| compound | symmetry | case | functional | remark | highest Γ-point phonon frequency [cm⁻¹] | experiment |
|---|---|---|---|---|---|---|
| B2 nickel monoaluminide | - | biaxial ε_∥ = -0.5%, (001) plane | GGA-PBE | without LO-TO splitting | 292 | - |
| rhombohedral ordered Cd0.75Zn0.25S0.75Se0.25 | R3m | +2.4% biaxial strain parallel to (10-10), zero out-of-plane strain | PET-OMat-S+D3(BJ) (machine-learned potential) | without LO-TO splitting | 267 | - |
| alpha-hafnium metal | - | - | PET-OMAD-S (machine-learned potential) | without LO-TO splitting | 116 | - |
| zinc monoxide | - | uniaxial strain ε = +1.5% along [11-20] | GGA-PBEsol | without LO-TO splitting | 526 | unstrained ZnO (P63mc): highest zone-centre phonon = 551.7 cm⁻¹ (single crystal, 10 K, inelastic neutron scattering) |
| NiSi | Pmmn | - | LDA | without LO-TO splitting | 430 | NiSi (Pnma): highest zone-centre phonon = 398 cm⁻¹ (film, Raman scattering at room temperature) |
| tetragonal ordered Sn0.25Si0.25Ge0.5 | P-4m2 | uniaxial strain ε = +3.6% along [001] | GFN1-xTB (tight binding) | without LO-TO splitting | 322 | - |
| tetragonal SnMn2BaO6 | P4/mmm | - | PET-OMat-S (machine-learned potential) | without LO-TO splitting | 618 | - |
| trigonal WTaC | P3m1 | - | r²SCAN | without LO-TO splitting | 661 | - |
| rhombohedral GaAuTe2 | R-3m | - | GGA-PBEsol | without LO-TO splitting | 145 | - |
| orthorhombic Nb2CN | Pmm2 | +2% biaxial strain parallel to (100), zero out-of-plane strain | SevenNet-l3i5 (machine-learned potential) | without LO-TO splitting | 550 | - |
| tetragonal PbHg2P2 | P-4m2 | - | GGA-PBE | without LO-TO splitting | 183 | - |
| orthorhombic Al2Ni2CoTa | Amm2 | - | EAM (force field) | without LO-TO splitting | 300 | - |
| half-Heusler YNiBi | F-43m | - | GGA-PBE | without LO-TO splitting | 175 | - |
| NiSi2 | Fm-3m | +1.2% biaxial strain in the (001) plane | LDA | without LO-TO splitting | 351 | - |
| MgHgNF | P3m1 | - | GGA-PBEsol | without LO-TO splitting | 578 | - |
| Sc5Al2P7 | C2/m | - | SevenNet-l3i5 (machine-learned potential) | without LO-TO splitting | 316 | - |
| trigonal PbGe7 | P3m1 | - | GGA-PBEsol | without LO-TO splitting | 267 | - |
| In3GaN4 | Cm | - | GGA-PBEsol | without LO-TO splitting | 617 | - |
| gallium monoarsenide | - | sheared by +6.75% between the [110] and [001] axes | GFN1-xTB (tight binding) | without LO-TO splitting | 226 | unstrained GaAs (F-43m): highest zone-centre phonon = 268.2 cm⁻¹ (far-infrared ellipsometry) |
| tetragonal GaIn2As3 | I-4m2 | - | MACE-MPA-0 (machine-learned potential) | without LO-TO splitting | 225 | - |
| marcasite ferrous disulfide | Pnnm | - | r²SCAN | without LO-TO splitting | 457 | highest zone-centre phonon = 455 cm⁻¹ (Raman scattering) |
| tetragonal Rh2Ni | I4/mmm | - | MACE-MPA-0 (machine-learned potential) | without LO-TO splitting | 226 | - |
| rhombohedral lead chloroplatinate | R-3m | - | SevenNet-l3i5 (machine-learned potential) | doubtful: it relaxed to a cell whose proportions differ from the given one's by over 8%; without LO-TO splitting | 320 | - |
| trigonal lanthanum yttrium sulfide | P3m1 | uniaxial strain ε = +0.5% along [11-20] | GGA-PBEsol | without LO-TO splitting | 288 | - |
| rhombohedral MgAlInO4 | R3m | - | GGA-PBE | without LO-TO splitting | 683 | - |
| trigonal SnGe4Si | P3m1 | biaxial ε_∥ = -2.25%, (11-20) plane | GGA-PBE | without LO-TO splitting | 377 | - |
| hcp rhenium | P6_3/mmc | uniaxial strain ε = -1.6% along [1-100] | GGA-PBE | without LO-TO splitting | 121 | - |
| monoclinic caustic soda | - | uniaxial strain ∥ [100]: -3%, transverse dimensions constant | GGA-PBE | without LO-TO splitting | 3719 | - |
| AsScSeTe2 | R3m | - | LDA | without LO-TO splitting | 259 | - |
| orthorhombic SnSi2 | Imm2 | in the GeSi2 lattice | GGA-PBEsol | without LO-TO splitting | 563 | - |
| rhombohedral ordered In0.5Al0.5N | R-3m | biaxial ε_∥ = +0.5%, (0001) plane | GGA-PBEsol | without LO-TO splitting | 601 | - |
| HfZrGe2O8 | I-4 | - | GGA-PBEsol | without LO-TO splitting | 768 | - |